With PBE, we obtain for ordered CuAl0.5Ga0.5O2 (11-20) (P-3m1) (thickness t = 7.4 Å) an ionization potential of 4.73 eV.

Calculations on a nanosheet of Se2V with rSCAN yield a work function of 5.16 eV.

Calculations on C2NbSi (11-20) (R3m) (thickness t = 9.6 Å) with PBE yield a mean distance to the nearest neighbour of 1.919 Å, a distance between the film's outermost nuclei of 8.172 Å and a shortest distance between two atoms of 1.820 Å.

With LDA (VWN), we obtain for the (0001) surface of Au3Mg2 (P-3m1) (11.2 Å film) (remark: doubtful: it includes the strain energy of another functional's geometry) a surface energy of 0.83 J/m2.

With optB88-vdW, we obtain for the (11-20) surface of Ga2Al3As4Sb (R3m) (4.1 Å film) a calculated band gap of 1.69 eV.

With PBE, we obtain for Hg_Zn^{0} in Hg2S2SeZn (P3m1) (24-atom simulation cell) a mean outward shift of the defect site's first shell of neighbours of 0.163 Å and a largest shift of a host atom of 0.213 Å.

With LDA, we obtain for a nanosheet of Se6SnTiZr (Cm) (layer number N = 1) an electron affinity of 5.61 eV.

With PBEsol, we obtain for AlVC2 (R3m) (remark: without LO-TO splitting) a highest zone-center phonon of 814 cm-1.

Calculations on Co2RhRu (110) (P4/mmm) (thickness t = 5.6 Å) with PBE yield a density of states within about 0.2 eV of the Fermi level of 2.115 states/eV per atom, a spin polarisation near the Fermi level of -29.11 % and a largest spin moment on one atom of 1.584 μB.

With LDA, we obtain for In_Si (3-fold site) in CGeSi2 (Pmn21) (doped with 12.5% indium) a density of states within about 0.4 eV of the Fermi level of 0.094 states/eV per atom.

With PBE+D3(BJ), we obtain for a nanosheet of HfSSe (P3m1) (layer number N = 1) a mean distance to the nearest neighbour of 2.584 Å, a height between the outermost atoms of 3.032 Å and a lattice constant a of 3.669 Å.

Calculations on C3NZr4 (11-20) (R-3m) (thickness t = 5.0 Å) with LDA yield a calculated band gap of 0.00 eV.

Calculations on ordered Cd0.5Zn0.5S0.75Te0.25 (11-20) (P3m1) (thickness t = 10.1 Å) with PBEsol+D3 yield an electron affinity of 4.00 eV.

Calculations on GaLaO3 (Imma) with MACE-MPA-0 (machine-learned potential) yield a volume of 12.1 Å³/atom. When GaLaO3 (Pnma) is measured, the volume is 11.78 Å³/atom (diffraction).

With r2SCAN, we obtain for In2SiS (R3m) a density of states within about 0.4 eV of the Fermi level of 0.147 states/eV per atom.

With RPBE, we obtain for P_C (site 6 of 6) in C2SiZr (P3m1) (1 out of 18) (remark: doubtful: the moment doesn't fit the electron count, so bands are partly filled on this k-mesh) a net spin moment of the cell of 0.750 μB and a largest spin moment on one atom of 0.254 μB.

With WC, we obtain for the (0001) surface of hexagonal Na3Sb (P63/mmc) (9.5 Å film) a calculated band gap of 0.65 eV. Measurements on Na3Sb (hexagonal, P63/mmc) find a band gap of 1.1 eV (n-type photocathode).

With SevenNet-l3i5 (machine-learned potential), we obtain for LuO7ScSi2 (C2) a transverse speed of sound in a polycrystal of 3.754 km/s and an elastic Debye temperature of 542.5 K.

Calculations on AlIn2P3 (010) (Imm2) (thickness t = 18.2 Å) with PBEsol yield an ionization potential of 5.28 eV.

With SevenNet-0 (machine-learned potential), we obtain for ordered In0.625Al0.375P0.875As0.125 (Cm) a shear modulus (Hill average) of 28.73 GPa and a Young's modulus (Hill average) of 75.01 GPa.

Calculations on a vanadium atom occupying a tantalum lattice site in BCTa4 (P4/mcc) (1 out of 16) with PBEsol (remark: doubtful: the cells may differ in a second way, such as a distortion that only some of them made, so their differences needn't come from the stated change) yield a density of states within about 0.4 eV of the Fermi level of 0.452 states/eV per atom.

Calculations on Ge5P6Si (Cm) with PBE+D3(BJ) yield a lattice constant a of 14.47 Å, a lattice constant b of 3.657 Å, a lattice constant c of 8.980 Å, a density of 4.071 g/cm³, a mean distance to the nearest neighbour of 2.344 Å and a β of the conventional cell of 97.88 °.

Calculations on AlB2P3 (P3m1) with PBE yield a lattice constant a of 3.418 Å and a lattice constant c of 8.636 Å.

Calculations on the (010) surface of TiAl2 (Cmmm) (18.1 Å film) with PBEsol yield a work function of 4.33 eV.